- AgCu2Ga (F-43m): PW91 calculated band gap 0.0 eV
- pyrophanite (MnTiO$_{3}$) (R$\bar{3}$), with the lattice vectors of ZnTiO$_{3}$: r2SCAN meta-GGA calculated band gap 1.5 eV
- Ga$_{3}$AlAs$_{4}$ (P3m1), ε_[0001] = -0.75%, uniaxial: GW (G0W0 from PBE) calculated band gap 1.3 eV; vs observed: Ga0.75Al0.25As (alloy, F-43m): band gap 1.81 eV (film, 300 K, direct, reflectivity)
- Sc$_{2}$Ge$_{2}$Te$_{5}$ (P$\bar{3}$m1): GW (G0W0 from PBE) calculated band gap 1.0 eV
- LiCrO$_{2}$ (C2/m): HSE06 hybrid DFT calculated band gap 4.7 eV
- SSeTeZn₃ (#8), uniaxial strain ∥ [010]: -2.4%, transverse dimensions constant: HSE06@PBE calculated band gap 1.8 eV
- Cd$_{3}$SeTe$_{2}$ (P3m1), ε_[0001] = -3.6%, uniaxial: GW (G0W0 from PBE) calculated band gap 1.0 eV
- CuSbOS (R3m), under an applied pressure of 8 GPa: DFT (PBE) calculated band gap 0.7 eV
- HfSi₈TaTiV (Cm, #8), +1% axial strain in the [010] direction: DFT (PBE) calculated band gap 0.0 eV
- GeO$_{2}$ (P6$_{4}$22): HSE06@PBE calculated band gap 5.1 eV; vs observed: GeO2 (amorphous): optical gap 5.6 eV (absorption edge, fused glass)
- rocksalt SnP, ε_[001] = +4.5%, uniaxial: SCAN calculated band gap 0.0 eV
- Sr$_{2}$PbO$_{4}$ (I4/mmm), under an applied pressure of 4 GPa: mBJ calculated band gap 2.3 eV; vs observed: Sr2PbO4 (orthorhombic Pbam) at ambient pressure: band gap 1.75 eV (powder, 300 K, UV-Vis diffuse reflectance)
- WS$_{2}$, 2D sheet, +4.5% uniaxial strain along the shortest lattice vector: PBE0@PBE calculated band gap 2.6 eV
- HfMoPb2S4 (P-6m2): optB88-vdW calculated band gap 0.0 eV
- BaCaHf2O6 (Amm2): DFT (PBEsol) calculated band gap 3.7 eV
- Pb2SnTiO6 (P4mm): PBE0 calculated band gap 3.6 eV